Calculated properties

Calculations on TlNbSe2 in P-6m2, hexagonal with r²SCAN yield a cell volume per atom of 23.1 A^3/atom. With r²SCAN, we obtain for Sr2Ru3O10 in P-1, triclinic a cell volume per atom of 13.3 A^3/atom. Calculations on Sc5Al in P21/m with r²SCAN yield a cell volume per atom of 22.9 A^3/atom. Calculations on BaMg2F6 in P4/mmm, tetragonal with r²SCAN yield a cell volume per atom of 14.4 A^3/atom. Calculations on RuTaO4 in Cmmm, orthorhombic with r²SCAN yield a cell volume per atom of 11.3 A^3/atom. Calculations on La4Ni3Ge in Pmm2, orthorhombic with r²SCAN yield a cell volume per atom of 23.6 A^3/atom. Calculations on LaCo2Ge2 in I4/mmm, tetragonal with r²SCAN yield a cell volume per atom of 17.3 A^3/atom. With r²SCAN, we obtain for RbCaPO4 in P21/m, monoclinic a cell volume per atom of 15.9 A^3/atom. Calculations on SrTeO3 in P21/m, monoclinic with r²SCAN yield a cell volume per atom of 16.6 A^3/atom. In the lab, SrTeO3 (C2) shows a volume of 17.89 Å³/atom (295 K, diffraction). With HSE06, we obtain for Ag2B2TeSe3 in C2 a cell volume per atom of 20.2 A^3/atom. Calculations on Rb2SiCl6 in Fm-3m, cubic with r²SCAN+rVV10 yield a cell volume per atom of 25.6 A^3/atom. Calculations on Sm2Ir2Al in Immm, orthorhombic with r²SCAN yield a cell volume per atom of 21.0 A^3/atom. Calculations on full-Heusler Co2FeSi with r²SCAN yield a cell volume per atom of 11.0 A^3/atom. Calculations on Ti6Fe5Rh in Cmmm, orthorhombic with r²SCAN yield a cell volume per atom of 13.4 A^3/atom. Calculations on Fe2(C2O4)(HPO4)2·2H2O in P-1, triclinic with r²SCAN+U+rVV10 yield a cell volume per atom of 10.1 A^3/atom. When it is measured, the volume is 10.45 Å³/atom (293 K, diffraction). With r²SCAN, we obtain for Rb2SiAs2 in Ibam a cell volume per atom of 32.5 A^3/atom.